Computed values

Formula	Space group	Case	Functional	Result	experimental value
thortveitite (Sc2Si2O7)	C2/m	-	r²SCAN+rVV10	cell volume per atom 11.4 Å^3/atom	volume = 11.47 Å³/atom (diffraction)
alpha-MoHg2O4	C2/c	-	hybrid DFT (HSE06)	calculated energy gap 2.47 eV	-
hafnium zirconium oxide HfZrO	P21/c	(010) facet	DFT (r2SCAN)	vacuum work function 4.12 eV	-
V4CrC4	I4/m	-	DFT (r2SCAN)	largest atom-resolved magnetic moment 2.26 μB; magnetization 0.00 T; magnitude of the spin polarization at the Fermi level 0.00 %; energy of the lowest non-ferromagnetic order relative to the ferromagnetic state -81 meV per magnetic atom	-
manganese iron titanium oxide MnFe2TiO6	R3	-	r²SCAN+U	incompressibility 195 GPa	-
Po2Te	P4/mmm	-	DFT (r2SCAN)	v_F (rms) 15.80 10⁵ m/s; ω_p (E ∥ a) 10.54 eV; b-axis plasma frequency 10.54 eV; c-axis plasma frequency 9.53 eV	-
RuMo2Se4	P-1	-	an optimally tuned hybrid with spin-orbit coupling	calculated energy gap 0.73 eV	RuMo2Se4 (Chevrel phase, R-3): band gap = 1.3 eV
titanium selenide Ti3Se4	P63/m	(30-31) facet	r²SCAN+D4	surface energy σ 0.72 J m⁻²	-
sodium yttrium selenide NaY3Se4	Pm-3m	-	hybrid DFT (HSE06)	calculated energy gap 0.00 eV	-
WMo2Tc intermetallic	Fm-3m	-	DFT (r2SCAN)	incompressibility 295 GPa	-
cubic perovskite KBiO3	Pm-3m	-	DFT (r2SCAN)	incompressibility 106 GPa	-
barium neodymium iron oxide Ba2NdFeO6	Fm-3m	-	r²SCAN+U	shear modulus μ 69 GPa; elastic modulus (E) 178 GPa	-